Formula	Space group	Case	Theory	Volume [Å³ per atom]	measured
MgCuP	P-62m	-	PET-OMAD-S (machine-learned potential)	14	-
Be2Zn2SeTe3	Cm	-	DFT-PBEsol	23	-
LaFClI	R3m	biaxially strained by -0.75% in the (0001) plane	r2SCAN+D3(BJ)	27	-
4H-Ag	P63/mmc	+2% biaxial strain in the (0001) plane	DFT-PBEsol	17	unstrained Ag (P63/mmc): volume = 18.04 Å³/atom (diffraction)
TaMo4	I4/m	biaxially strained by +3.6% in the (001) plane	DFT-PBEsol	16	-
Ba3SrAg4S6	Cm	-	OFR2	24	-
NbMo	Cmmm	-	DFT (LDA)	16	-
MoFe2ScN	P4/mmm	-	PET-OMat-S (machine-learned potential)	13	-
AuAlSeS	P2	-	hybrid DFT (HSE06)	20	-
Y2ScInO	P4/mmm	-	DFT (r2SCAN)	20	-
YScW10	C2/m	-	DFT (r2SCAN)	17	-
NiSnF6	R-3	under 10 GPa pressure	HSEsol	11	NiSnF6 (R-3) at ambient pressure: volume = 13.18 Å³/atom (diffraction)
Ca3Nb2O8	C2/m	-	PET-OMat-S (machine-learned potential)	15	-
Ca2SrWO6	C2/m	-	hybrid DFT (HSE06)	14	-
Mg3SSeTe	Cm	-	PET-MAD-S 1.6 (machine-learned potential)	27	-
MoAl5	Amm2	-	HSE03	16	MoAl5 (R-3c): volume = 15.47 Å³/atom (diffraction)